Debye temperature: calculated and measured

### Ba2EuCu3O7 (Pmmm)
| source | value | notes |
|---|---|---|
| r2SCAN meta-GGA | 423 K | calculated |
| measured | 255 K | 123, local value for Eu atoms only, 151Eu Mössbauer |

### MnP-type NiSi (Pnma)
| source | value | notes |
|---|---|---|
| r2SCAN meta-GGA | 564.1 K | calculated |
| GGA-PBEsol | 546.6 K | calculated |
| PET-OMat-S (machine-learned potential) | 471.4 K | calculated |
| measured | 497 K | single crystal, calorimetric, T^3 term of the low-temperature specific heat |

### RbBi2 (Fd-3m)
| source | value | notes |
|---|---|---|
| GGA-PBE | 111 K | calculated |
| GGA-PBEsol | 118 K | calculated |
| r2SCAN meta-GGA | 115 K | calculated |
| measured | 127 K | single crystal, calorimetric, low-temperature specific heat |

### alpha-Tl
| source | value | notes |
|---|---|---|
| GGA-PBEsol | 80.6 K | calculated |
| r2SCAN meta-GGA | 75.4 K | calculated |
| GGA-PBE | 74.52 K | calculated |
| measured | 78.5 K | α, A3 |

### LaNi3Cu2 (P6/mmm)
| source | value | notes |
|---|---|---|
| r2SCAN meta-GGA | 349 K | calculated |
| measured | 349.3 K | Haucke compound, polycrystal, calorimetric, low-temperature calorimetry |

### HoB12 (Fm-3m)
| source | value | notes |
|---|---|---|
| r2SCAN meta-GGA | 1099 K | calculated |
| measured | 1234 K | - |
| measured | 886 K | - |
| measured | 870 K | diffraction, x-ray |

### BaPdSi3 (I4mm)
| source | value | notes |
|---|---|---|
| r2SCAN meta-GGA | 358 K | calculated |
| measured | 344 K | polycrystal, calorimetric, low-temperature heat capacity |

### Sr2Mn3As2O2 (I4/mmm)
| source | value | notes |
|---|---|---|
| r2SCAN meta-GGA | 386 K | calculated |
| measured | 263 K | polycrystal, calorimetric, T^3 term of heat capacity |